Simulation summary

Within PBE+D3(BJ), KSb₂NbO₆ (P4mm) is found to have a crystallographic density D_x of 4.950 g/cm3, a mean nearest-neighbor separation of 2.087 Å, a cell parameter a of 3.811 Å, a unit-cell parameter c of 10.89 Å and a K-site bond length averaged over the 4 nearest neighbours of 2.774 Å. TaVN₂ (P4/mmm) was studied in revTPSS (remark: doubtful), where its atomic volume equals 9.9 Å^3/atom. Within DFT-PBE, TaVSe5 (I4mm) is found to have a cell parameter a of 6.665 Å, a unit-cell parameter c of 11.91 Å, a crystallographic density D_x of 3.933 g/cm3, a mean nearest-neighbor separation of 2.375 Å, a shortest V–neighbor distance in the first coordination shell of 2.345 Å and a largest V–ligand distance in the first coordination shell of 2.391 Å. Within DFT-PBE, L10 PtZn is found to have a (ρλ)_avg over directions of 10.83 10⁻¹⁶ Ω m², a ρλ figure of merit for basal-plane transport of 12.93 10⁻¹⁶ Ω m², a c-axis resistivity–mean free path product of 8.175 10⁻¹⁶ Ω m², an isotropic Poisson ratio (VRH) of 0.337, a polycrystalline longitudinal sound velocity of 4.204 km/s and an isotropic aggregate V_S of 2.084 km/s. Within DFT-PBEsol, epsilon-TiH₂ (I4/mmm) (+0.8% (001) biaxial strain) (remark: without LO-TO splitting) is found to have a highest phonon wavenumber at q = 0 (without LO–TO splitting) of 1376 cm-1. Within HSE06@PBE, AlB₂N₃ (Imm2) is found to have a computed band gap E_g of 4.44 eV. MoW₂N₃ (P6̄2c) (+2% (112̄0) biaxial strain) was studied in DFT-PBEsol, where its atomic volume equals 10.3 Å^3/atom. A sheet of Sb₂Te₃ was studied in DFT-HSE06, where its VBM depth below vacuum equals 5.08 eV. rock-salt NbC was studied in DFT (LDA), where its atomic volume equals 10.9 Å^3/atom. Experiment gives it a volume of 11.16 Å³/atom (diffraction). EuCo9Ge2 (I41/amd) was studied in PBE+U, where its maximum local spin moment equals 6.690 μB. Within RPBE, Sn₂GeSi (P3m1) is found to have a lowest zone-center optical phonon frequency (negative if imaginary) of 43.11 cm-1. Within DFT-r2SCAN, Hg₃Mg₃SeTe₅ (P3m1) is found to have a crystallographic density D_x of 5.762 g/cm3, a mean nearest-neighbor separation of 2.775 Å, a cell parameter a of 4.559 Å, a unit-cell parameter c of 22.28 Å and a Mg-site bond length averaged over the 4 nearest neighbours of 2.767 Å. Within DFT-PBE, BeNd₃CrS₇ (P6₃) is found to have an atomic volume of 21.4 Å^3/atom. LiCH₃O₃ (Pna2₁) (-1.5% (001) biaxial strain) was studied in MACE-MPA-0+D3(BJ) (machine-learned potential), where its strain energy per atom equals 0.396 meV per atom and its half-trace of the in-plane stress tensor (compression negative) equals -0.429 GPa. Within DFT-PBEsol, KNaTa₂O₆ (P4/mmm) is found to have an elastic stiffness c33 of 462.8 GPa and an elastic stiffness c44 of 84.90 GPa. Sn₂S₂SeTe (P3m1) (+2% (0001) biaxial strain) was studied in PBE+D3(BJ), where its near-Fermi-level density of states (DOS, window half-width ≈ 0.2 eV) equals 0.226 states/eV per atom, its strain energy per atom equals 6.065 meV per atom and its half-trace of the in-plane stress tensor (compression negative) equals 1.942 GPa.